Task: estimate the LDA result for AgAuAl2S4 in P2221 (on the lattice of AgAuGa2S4).
Answer: electron effective mass 0.18 m_e

Q: What does HSE06+D3 give for AgAuCl4 in C2/m, #12 (under uniaxial strain of +4.5% in the [001] direction, other dimensions fixed)?
A: The average nearest-neighbor distance ⟨dNN⟩ is 2.349 Å, the smallest first-neighbour distance of silver is 2.652 Å and the maximum distance from Ag to its first-shell neighbors is 2.715 Å.

Q: What does PET-OMAD-S (machine-learned potential) give for Zr4V4SiGe3 in Pm?
A: The formation energy per atom is -0.74 eV per atom.

Task: estimate the r2SCAN result for MnFe3C4 in Pmm2 (on the lattice of MnFe3B4) (remark: doubtful: a control may not isolate what it is meant to, or may not be quite as described).
Answer: net magnetic moment μ 0.59 Bohr magnetons per atom

Q: What does HSE06 give for AsS4Sc in I-4, #82 (remark: doubtful: it relaxed to a cell whose proportions differ from the given one's by over 8%)?
A: The lowest optical phonon frequency at Γ (imaginary shown as negative) is 68.71 1/cm.

Q: What does optB86b-vdW give for HfNbSe6Sr2 in P4/mmm, #123?
A: The formation energy per atom is -1.25 eV per atom.

Q: What does r2SCAN+rVV10 give for AgSnGaF6 in P3?
A: The computed bandgap energy is 4.09 eV.

Task: estimate the PBEsol result for Ba3Sc2Cu2O5S2 in I4/mmm (-0.5% biaxial strain in the (110) plane).
Answer: computed minimum vertical band gap 1.617 eV
In the lab, unstrained Ba3Sc2Cu2O5S2 (I4/mmm) shows a band gap of 3.27 eV (powder, diffuse reflectance).

Task: estimate the PET-OMat-S (machine-learned potential) result for Cd3MgSTe3 in P3m1, #156.
Answer: compression modulus 37 GPa

Task: estimate the PET-OMat-S (machine-learned potential) result for Al2FeSr in P21/m, #11.
Answer: compression modulus 43 GPa

Q: What does PET-OMAD-S (machine-learned potential) give for PdPtSi in F-43m, #216?
A: The lowest optical phonon frequency at Γ (imaginary shown as negative) is 183.5 1/cm.

Task: estimate the PBEsol result for Co4InNi in P-6m2, #187 (remark: without LO-TO splitting).
Answer: highest Γ-point phonon frequency 311 1/cm

Q: What does PET-OMat-S (machine-learned potential) give for BiCdGaSe in R3m, #160?
A: The V/N is 32.0 Å3/atom.

Q: What does r2SCAN give for Hf3Ta2Co2 in C2/m?
A: The V/N is 17.4 Å3/atom.

Q: What does WC give for BC2Sc2 in I4/mmm, #139 (+1.5% biaxial strain in (001), no Poisson relaxation)?
A: The computed bandgap energy is 0.00 eV.

Q: What does HSE06 give for AsPdRh in P4/nmm, #129?
A: The compression modulus is 172 GPa.